formula; space group; case; lab value; theory; V/N [A^3/atom]
tetragonal MoRh6Ga; P4/mmm; uniaxial strain ∥ [100]: -1.2%; -; PBEsol; 13.6
trigonal TaRe2Se4Te2; P3m1; -; -; r2SCAN+D3(BJ); 23.6
CdSe; R-3m; -; CdSe (P63mc): volume = 28.05 Å³/atom (diffraction); HSE06+D3; 27.9
cubic La6In2N; Fm-3m; -; -; MACE-MPA-0 (machine-learned potential); 29.7